DFT results

V2GeC (No. 194)
functional: r2SCAN
cell volume per atom: 11.7 A^3/atom

chalcopyrite magnesium silicon arsenide
functional: the Wannier-Mott model (on r2SCAN's masses and permittivity)
remark: by the Wannier-Mott model
computed exciton binding energy included in the optical gap: 0.03 eV

TiVO4 (No. 13)
functional: r2SCAN+U
computed minimum direct band gap: 0.59 eV

Li5Ga4 (No. 164), (0001) surface plane
functional: r2SCAN
remark: on (0001), with the saddle 0.28 eV below the gas
ΔE‡_diss from H2O(g) (r²SCAN): 0.00 eV

tetragonal perovskite barium titanate, point defect Ni_{Ti}
functional: r2SCAN, against HSE06's band edges
acceptor ionization energy: 0.97 eV
depth of the deepest CTL from the closest band edge: 0.97 eV

Hf2O(PO4)2 (Cmce)
functional: r2SCAN
shear modulus: 72 GPa
Young's modulus of elasticity: 189 GPa

MgTa2N4 (No. 63)
functional: r2SCAN
elongation of the equilibrium morphology: 1.06
ECS flatness: 1.06
Wulff area fraction of the main facet family: 32 %
area-averaged γ of the equilibrium crystal shape (ECS): 1.60 J/m^2
ΔEf (5 nm particle): -1.059 eV per atom
Wadell sphericity of the Wulff polyhedron: 0.91

Y16Mo15O48Te (P-1), (001) surface
functional: r2SCAN+U
surface energy per unit area: 1.58 J/m^2

Zr3Te2S4 (No. 156)
functional: HSE06+D3
density ρ: 5.16 g cm⁻³
decomposition energy ΔEd (compound minus competing phases): 40 meV/atom

BeGeSb2 (I-42d), interstitial C
functional: the study of a defect (r2SCAN+rVV10, against HSE06's band edges)
defect formation energy at mid-gap under the most favorable growth conditions: 5.14 eV
midgap interstitial formation energy E_form relative to the elemental phase: 4.25 eV

Sr8MgMn15Sb16 (Cm)
functional: HSE06
computed Eg: 0.83 eV

Hf3ZrO8 (No. 121)
functional: r2SCAN+rVV10
shear modulus: 74 GPa
Young's modulus of elasticity: 198 GPa

indium oxyhydroxide (No. 31)
functional: HSE06+D3
computed minimum direct band gap: 3.71 eV
computed energy gap including spin-orbit interaction: 3.71 eV
density ρ: 6.26 g cm⁻³
decomposition energy ΔEd (compound minus competing phases): -4 meV/atom
expt.: optical gap = 3.7 eV (at an unstated temperature, by diffuse reflectance, on a powder), density = 6.25 g/cm³ (X-ray density)

Zr2Be2Zn (No. 127)
functional: r2SCAN
cell volume per atom: 15.4 A^3/atom

Nb3As (No. 86)
functional: r2SCAN
ΔEf: -0.51 eV per atom

Ba3Sn4Bi (No. 63)
functional: r2SCAN+rVV10
density ρ: 6.48 g cm⁻³
decomposition energy ΔEd (compound minus competing phases): 55 meV/atom
cohesive energy of the solid: 3.65 eV per atom
N(EF): 0.45 per eV per atom

HgCd2S3 (No. 9), (010) surface plane
functional: r2SCAN
remark: on (010), next to Hg and S
dissociation barrier of adsorbed H2 (r2SCAN): 1.07 eV
ΔE‡_diss from H2(g) (r²SCAN): 1.004 eV
adsorption energy ΔE_ads of H2 dissociated into neighboring fragments, calculated with r2SCAN: 0.18 eV
transition-state (TS) energy for H2 splitting at the r2SCAN level: 1.00 eV

Zr5AsS4 (No. 71)
functional: r2SCAN
cell volume per atom: 18.4 A^3/atom

ScSbSe3 (No. 62)
functional: r2SCAN+rVV10
ΔEf: -1.13 eV per atom

LaPd3Pt2 (No. 191)
functional: r2SCAN
shear modulus: 56 GPa
Young's modulus of elasticity: 151 GPa

Ti3PdAl4 (P4/mmm), (104) surface
functional: the study of adsorption in HSE06+D4 (starting from r2SCAN's structures)
ΔE_H* (HSE06+D4): -1.21 eV
ΔE_N* (HSE06+D4): -2.52 eV
E_ads(H) − E_ads(N) (HSE06+D4): 1.32 eV

SmLuO3 (No. 62)
functional: the study of doping limits (r2SCAN, against HSE06's band edges)
CBM energy minus n-type Fermi-level pinning energy: 0.92 eV

GdPdIn (No. 189), (11-21) surface plane
functional: r2SCAN
surface energy per unit area: 1.10 J/m^2

AgP15 (No. 2), point defect B_{P}
functional: the study of a defect (r2SCAN+rVV10, against HSE06's band edges)
defect formation energy at mid-gap under the most favorable growth conditions: 2.16 eV

rubidium arsenide (No. 194), (10-10) surface plane
functional: RPBE
remark: on (10−10), next to As and Rb
Ea(N2(g) dissociative adsorption, RPBE): 3.71 eV
RPBE energy of N2 fragments coadsorbed on neighboring sites: 1.74 eV
transition-state energy ETS for dissociative adsorption of N2 with the RPBE functional: 3.711 eV

CsHgScTe3 (No. 63)
functional: r2SCAN+rVV10
bulk modulus B: 24 GPa

Sr7Ca2Mn3V2O20 (No. 12)
functional: r2SCAN+U
density ρ: 4.54 g cm⁻³
decomposition energy ΔEd (compound minus competing phases): 20 meV/atom

PtGeSb (No. 10)
functional: r2SCAN
net spin moment: 0.00 μB/atom

Ca2HoTaO6 (No. 14)
functional: r2SCAN
STH level depth: 2.08 eV
self-trapping energy EST of a hole: 0.777 eV

ScPt2Si (No. 63), (131) surface plane
functional: r2SCAN
surface energy per unit area: 1.69 J/m^2

RuB2 (Pmmn)
functional: RPBE
remark: on (110)
Cdl (RPBE): 14.8 μF/cm²
RPBE potential of zero charge U_PZC: 0.42 V

Na6UMo4O18 (P-1), (100) surface
functional: r2SCAN
remark: perhaps lowered by a distortion
surface energy per unit area: 0.39 J/m^2